{"compound": "Hf5VSb2", "space_group": "I4/mcm", "method": "DFT (r2SCAN)", "average formation energy E_f for a vacancy set [eV]": 1.14}
{"compound": "Mg4TiN4", "space_group": "P-1, #2", "method": "derived from HSE06, and from the study of doping limits (r2SCAN, against HSE06's band edges)", "energy difference between the n-type and p-type doping limits [eV]": 2.15}
{"compound": "Ba4AlSi3", "space_group": "Pmm2, #25", "method": "DFT (r2SCAN)", "shear modulus [GPa]": 20, "modulus of elasticity [GPa]": 49}
{"compound": "kotulskite (PdTe)", "space_group": "P63/mmc", "system": "interstitial B", "method": "DFT (r2SCAN)", "remark": "with the framework broken", "binding energy (BE) of one additional B atom [eV]": -2.29}
{"compound": "Hf2RuOs", "space_group": "Fm-3m, #225", "method": "DFT (r2SCAN)", "magnetization M [μ_B/atom]": 0.00}
{"compound": "ZrGa2 (114)", "space_group": "I41/amd, #141", "method": "r2SCAN+rVV10", "γ_surf [J m⁻²]": 1.68}
{"compound": "gadolinium titanate pyrochlore", "method": "r2SCAN+U", "volumetric mass density [g/cm³]": 6.56, "signed distance to the hull of all other phases (positive above) [meV/atom]": -16, "observed": "density 6.66 g/cm³"}
{"compound": "La2InO2", "space_group": "I4/mmm, #139", "method": "DFT (r2SCAN)", "E_surf for the lowest-energy termination of the most easily formed face [J m⁻²]": 0.58}
{"compound": "HfTa2N4 (001)", "space_group": "Cmcm, #63", "system": "slab: large", "method": "the study of adsorption in BEEF-vdW (on RPBE's structures)", "BEEF-vdW ensemble uncertainty in the H adsorption energy [eV]": 0.09}
{"compound": "Ag3InGa2Se6", "space_group": "I-4, #82", "system": "silver vacancy (V_Ag)", "method": "the study of a defect (r2SCAN+rVV10, against HSE06's band edges)", "formation energy of the defect with the Fermi level at mid-gap, under growth conditions that favour it [eV]": 0.10}
{"compound": "BiSb2", "space_group": "P-3m1, #164", "method": "r2SCAN+rVV10", "volumetric mass density [g/cm³]": 7.74, "signed distance to the hull of all other phases (positive above) [meV/atom]": 13, "atomization energy per atom [eV per atom]": 2.71, "electronic density of states at the Fermi level N(EF) [per eV per atom]": 0.09, "observed": "BiSb2 (R-3m): density 7.864 g/cm³ (282.85 K, specific gravity of Bi-Sb alloy)"}
{"compound": "CaMg2As2", "space_group": "P-3m1, #164", "method": "DFT (r2SCAN)", "volume [Å³/atom]": 23.3, "observed": "volume 23.26 Å³/atom (diffraction)"}
{"compound": "Ta2MnOs (110)", "space_group": "Fm-3m, #225", "method": "DFT (r2SCAN)", "work function [eV]": 4.56}
{"compound": "scheelite hafnium germanate (001)", "method": "HSE06, as a correction to r2SCAN+rVV10", "IP_HSE06 [eV]": 8.85, "E_vac − EC (HSE06) [eV]": 2.60}
{"compound": "ThCr2Si2-type SrCo2Si2 (001)", "space_group": "I4/mmm, #139", "system": "NM calculation", "method": "DFT (r2SCAN)", "work function [eV]": 1.73}
{"compound": "LuMn2Ge2", "space_group": "I4/mmm", "method": "DFT (r2SCAN)", "volumetric mass density [g/cm³]": 8.28, "signed distance to the hull of all other phases (positive above) [meV/atom]": -18, "atomization energy per atom [eV per atom]": 4.21, "electronic density of states at the Fermi level N(EF) [per eV per atom]": 0.62}
{"compound": "MgRuSb", "space_group": "P4/nmm", "method": "DFT (r2SCAN)", "shear modulus [GPa]": 43, "modulus of elasticity [GPa]": 112}
{"compound": "CaMnSi", "space_group": "P4/nmm, #129", "method": "DFT (r2SCAN)", "volumetric mass density [g/cm³]": 3.29, "signed distance to the hull of all other phases (positive above) [meV/atom]": -70, "atomization energy per atom [eV per atom]": 3.86, "electronic density of states at the Fermi level N(EF) [per eV per atom]": 0.03}
{"compound": "Ca3LaMn2O8", "space_group": "Amm2, #38", "method": "DFT (r2SCAN)", "ΔEf [eV per atom]": -2.93}
{"compound": "WMn2P12", "space_group": "C2/c, #15", "method": "the study of doping limits (r2SCAN, against HSE06's band edges)", "depth of the n-type pinning level below the bottom of the conduction band [eV]": -1.17, "p-type pinning energy relative to the VBM [eV]": -0.64}
{"compound": "Pd4InSb (110)", "space_group": "Pnma, #62", "method": "DFT (r2SCAN)", "γ_surf [J m⁻²]": 1.02}
{"compound": "tetragonal pentatantalum trisilicide", "method": "DFT (r2SCAN)", "elongation of the crystal's equilibrium form": 1.01, "flatness of the equilibrium crystal habit": 1, "fraction of the Wulff shape covered by the predominant {hkl} family [%]": 44.9, "weighted surface energy γ̄ (Wulff shape) [J m⁻²]": 2.54, "nanoparticle formation energy (size 5 nm) [eV per atom]": -0.355, "sphericity of the Wulff shape": 0.96}
{"compound": "delafossite copper scandium oxide", "space_group": "R-3m, #166", "method": "DFT (r2SCAN)", "volumetric mass density [g/cm³]": 4.59, "signed distance to the hull of all other phases (positive above) [meV/atom]": 12, "atomization energy per atom [eV per atom]": 5.99}
{"compound": "BiSb3Se6", "space_group": "P21/m, #11", "method": "r2SCAN+rVV10", "magnetization M [μ_B/atom]": 0.00}
{"compound": "Y2PS", "space_group": "R-3m, #166", "method": "r2SCAN+rVV10", "volume [Å³/atom]": 21.9}
{"compound": "Li2FeGaO4", "space_group": "P2/m", "method": "DFT (r2SCAN)", "magnetization M [μ_B/atom]": 0.00}
{"compound": "Zr5TaSi4 (111)", "space_group": "P4/m, #83", "method": "DFT (r2SCAN)", "γ_surf [J m⁻²]": 2.23}
{"compound": "Ta2Te", "space_group": "P4/nmm, #129", "method": "rev-vdW-DF2", "magnetization M [μ_B/atom]": 0.00}
{"compound": "Hf5NiSn3", "space_group": "P63/mcm, #193", "method": "DFT-PBEsol", "bulk modulus B0 [GPa]": 128}
{"compound": "Na2Zn2Mo2O9", "space_group": "P-3c1, #165", "method": "hybrid DFT (HSE06)", "magnetization M [μ_B/atom]": 0.00}
{"compound": "Y3Pd(PO4)4", "space_group": "P1, #1", "method": "hybrid DFT (HSE06)", "calculated VBM–CBM gap [eV]": 2.62}
{"compound": "NaCuHf2Se5", "space_group": "Cmcm, #63", "method": "DFT (r2SCAN)", "volume [Å³/atom]": 23.7, "observed": "volume 23.10 Å³/atom (diffraction)"}